Calculated properties

GW (G0W0@PBEsol) run on orthorhombic MgZn3O4 in No. 38, under uniaxial strain of -3% in the [010] direction, other dimensions fixed finished: calculated minimum vertical band gap = 2.570 eV [observed: Mg0.25Zn0.75O (alloy, wurtzite, P63mc): band gap = 3.8 eV (film, 300 K, optical absorption)]
PBE run on trigonal LaAlO3 in No. 156 finished: calculated minimum vertical band gap = 2.331 eV [observed: LaAlO3 (perovskite, R-3c): band gap = 5.6 eV]
rVV10 run on zinc-blende SiGe finished: calculated minimum vertical band gap = 1.188 eV
HSE06 run on Pb2ZrTiO6 in Pmm2 finished: calculated minimum vertical band gap = 3.617 eV
HSE06 run on tetragonal GeSi2 in No. 119 finished: calculated minimum vertical band gap = 1.195 eV
vdW-DF-cx run on monoclinic YScGaN3 in No. 8, +1.5% (001) biaxial strain finished: calculated minimum vertical band gap = 0.796 eV
GW (G0W0@PBE) run on rhombohedral BiSbO3 in No. 148 finished: calculated minimum vertical band gap = 3.327 eV
revPBE run on tetragonal HfTiN2F2 in No. 115 finished: calculated minimum vertical band gap = 2.360 eV
PBE run on Rb4SnS4 in P-43m finished: calculated minimum vertical band gap = 1.931 eV
HSEsol run on triclinic Hf3ZrO8 in No. 1 finished: calculated minimum vertical band gap = 5.949 eV
PBE run on SnO2 in P3221 finished: calculated minimum vertical band gap = 1.968 eV [observed: SnO2 (rutile, P42/mnm): band gap = 3.7 eV (0 K)]
GLLB-SC run on HfGeTi2O8 in P2, +2.4% biaxial strain in the (001) plane, other dimensions held finished: calculated minimum vertical band gap = 4.824 eV
TPSS run on orthorhombic Cd5S4Se in No. 44 finished: calculated minimum vertical band gap = 1.079 eV
revPBE run on monoclinic SnSi5 in No. 12 finished: calculated minimum vertical band gap = 0.549 eV
HSE06@PBE run on orthorhombic InAl5Sb6 in No. 21, under uniaxial strain of +1.2% in the [100] direction finished: calculated minimum vertical band gap = 1.710 eV
B3LYP run on monoclinic Cd2Zn3Se2Te3 in No. 8 finished: calculated minimum vertical band gap = 1.863 eV
PBEsol run on tetragonal B2Te5 in No. 87 finished: calculated minimum vertical band gap = 0.896 eV
WC run on tetragonal Pb2TiSnO6 in No. 123 finished: calculated minimum vertical band gap = 1.843 eV
PBEsol run on ScInAlN3 in I4mm, +1% uniaxial strain along [110] finished: calculated minimum vertical band gap = 0.901 eV
LDA run on trigonal Cd4Pb2SeS5 in No. 156, at the lattice parameters of Cd4Hg2SeS5 finished: calculated minimum vertical band gap = 1.291 eV
HSE06 run on Ge4S7Se in P3m1, +3% biaxial strain in the (0001) plane, other dimensions held finished: calculated minimum vertical band gap = 1.334 eV
HSE06@PBE run on cubic K2TeCl6 in No. 225, at the lattice parameters of Tl2TeCl6 finished: calculated minimum vertical band gap = 3.403 eV
GLLB-SC run on SiGe3O8 in Immm, +3% biaxial strain in the (001) plane finished: calculated minimum vertical band gap = 3.442 eV
PBE0@PBE run on trigonal Rb3Sb2Cl9 in No. 150, at the lattice parameters of Cs3Sb2Cl9 finished: calculated minimum vertical band gap = 3.858 eV
PBEsol run on monoclinic InSc3O6 in No. 8, +2.4% (010) biaxial strain finished: calculated minimum vertical band gap = 3.317 eV
PBEsol run on tetragonal ScGa2AlN4 in No. 111 finished: calculated minimum vertical band gap = 2.885 eV
r2SCAN+rVV10 run on cubic SrCaHfZrO6 in No. 216, at p = 3 GPa finished: calculated minimum vertical band gap = 4.087 eV
revPBE+D3(BJ) run on trigonal AgAuBr2 in No. 156 finished: calculated minimum vertical band gap = 0.421 eV
HSE06 run on orthorhombic HfO2 in No. 29 finished: calculated minimum vertical band gap = 6.241 eV [observed: HfO2 (monoclinic, P21/c): smallest direct gap = 5.61 eV (powder, 300 K, diffuse reflectance)]
HSE03 run on tetragonal BaCaTi2O6 in No. 123 finished: calculated minimum vertical band gap = 3.160 eV
HSEsol run on trigonal SiC in No. 156 finished: calculated minimum vertical band gap = 3.203 eV [observed: SiC (cubic, F-43m): smallest direct gap = 6.0 eV (300 K)]
PBEsol run on rhombohedral LuTlPI in No. 160 finished: calculated minimum vertical band gap = 2.261 eV